First-principles data

LuRhPt in Imma by MACE-MPA-0 (machine-learned potential) => B<sub>0</sub> 161 GPa
GaAl3SbAs3 in Pmm2 by PET-MAD-S 1.6 (machine-learned potential) => speed of sound (longitudinal, polycrystalline) 5.129 km s⁻¹, polycrystalline transverse sound velocity 2.947 km s⁻¹, Debye temperature from elastic constants 336.1 K
GaIn<sub>3</sub>P<sub>2</sub>Sb<sub>2</sub> in C2, +2% biaxial strain in the (100) plane by DFT-PBEsol => strain-induced change in total energy 5.110 meV atom⁻¹, average of the two in-plane principal stresses (tension taken as positive) 1.416 GPa
Ge<sub>2</sub>HfTi<sub>3</sub> in I4mm by DFT (LDA) => DOS within ~0.2 eV of E<sub>F</sub> 0.862 states/eV per atom
Ca<sub>3</sub>CuSn<sub>2</sub> in P4/mmm by DFT-r2SCAN => theoretical density 4.494 g/cm3, nearest-neighbor distance averaged over all atoms 3.201 angstrom, a-axis lattice constant 3.552 angstrom, c lattice constant 12.33 angstrom, average distance from the Cu site to its 8 nearest neighbors 3.070 angstrom
Zn2SeTe in P3m1 by MACE-MPA-0 (machine-learned potential) => C44 17.70 GPa, ν<sub>H</sub> 0.310, speed of sound (longitudinal, polycrystalline) 3.815 km s⁻¹, polycrystalline transverse sound velocity 2.000 km s⁻¹, Debye temperature from elastic constants 222.6 K
In3Al2P5 in I-4m2, -2% biaxial strain in the (001) plane by DFT-HSE06 => calculated electronic band gap 2.09 eV; vs experimental value: In3Al2P5 (alloy, P63mc): band gap 2.23 eV (nanostructure, 300 K, photoluminescence)
LaAgMo<sub>2</sub>O<sub>8</sub> (silver lanthanum molybdate) in I-4, -1.5% biaxial strain in the (001) plane by DFT-PBEsol (remark: without LO-TO splitting) => highest Γ-point phonon frequency 874 1/cm
BeHgS<sub>2</sub> in Pmc2<sub>1</sub> by DFT-r2SCAN => calculated electronic band gap 1.52 eV
Au<sub>2</sub>GaHf in P4/mmm by DFT-HSE06 => DOS within ~0.2 eV of E<sub>F</sub> 0.524 states/eV per atom, ⟨v<sub>F</sub>⟩ 5.867 10⁵ m/s
Ir2In2B in Immm by DFT-r2SCAN => formation enthalpy -0.28 eV atom⁻¹
AlPtW in P4/nmm by SCAN+rVV10 => DOS within ~0.2 eV of E<sub>F</sub> 0.399 states/eV per atom